Simulation summary

Within HSE06 hybrid DFT, the (10-10) surface of MnSn in #191 (7.7 Å film) is found to have a calculated band gap of 0.0 eV.
The (001) surface of CoS2 in Pa-3 (8.1 Å film) was studied in DFT (PBEsol), where its surface energy equals 0.5 J/m².
Within DFT-LDA, LiSnPbCl5 in #1 (remark: doubtful: it includes the strain energy of another functional's geometry) is found to have an energy of mixing from LiSn2Cl5 and LiPb2Cl5 in the P1 structure of 3.006 meV/atom.
Within TASK, a freestanding sheet of GeP in #164 (1 layer) is found to have a calculated smallest direct gap of 2.813 eV. As measured, bulk GeP (C2/m) has a band gap of 0.9 eV.
The (10-10) surface of MgSc2B6 in #191 (14.0 Å film) was studied in HSE06 hybrid DFT, where its density of states within about 0.2 eV of the Fermi level equals 0.167 states/eV per atom.
Within vdW-DF3-opt2, Cd3HgS2Te2 in #160 is found to have a calculated gap between filled and empty levels of 0.000 eV.
Within r2SCAN+SOC, CuAl2Se4 in #111 is found to have a density of states within about 0.4 eV of the Fermi level of 0.511 states/eV per atom.
The (11-20) surface of Cd3STe2 in #156 (6.6 Å film) was studied in HSE06 hybrid DFT, where its surface energy equals 0.2 J/m².
Pb substituting for Ga in LaGa2 in Fd-3m (6.25% Pb) was studied in r2SCAN meta-GGA, where its density of states within about 0.4 eV of the Fermi level equals 0.520 states/eV per atom.
Ni5Si in Pmmn was studied in MACE-MPA-0 (machine-learned potential), where its volume equals 11 Å³ per atom.
Within DFT (PBEsol), VCu2 in #191 is found to have an elastic constant C13 of 77.81 GPa, an elastic constant C33 of 423.1 GPa, an elastic constant C44 of 51.80 GPa, a Poisson's ratio (Hill average) of 0.294, a longitudinal speed of sound in a polycrystal of 6.071 km/s and a transverse speed of sound in a polycrystal of 3.278 km/s.
Within HSE12+SOC, a freestanding sheet of WMoSSe3 in #26 (1 layer) is found to have a calculated smallest direct gap of 2.083 eV.
Within DFT (PBEsol), Mg2In9Ga in #123 is found to have a formation energy of 0.0 eV per atom.
Within rVV10, a neutral Se interstitial in W2Se3Te in Pmm2 (24-atom cell) is found to have a calculated widest gap near the Fermi level of 0.620 eV and a calculated gap between filled and empty levels of 0.620 eV.
Within r2SCAN+D3(BJ)-ATM, a neutral As vacancy (V_As) (site 7 of 8) in In7AlAs8 in #160 (48-atom cell) is found to have a largest spin moment on one atom of 0.098 μB.
Within PET-OMAD-S (machine-learned potential), the (001) surface of Mg2PdAu8 in #12 (18.6 Å film) is found to have a surface energy of 1.2 J/m².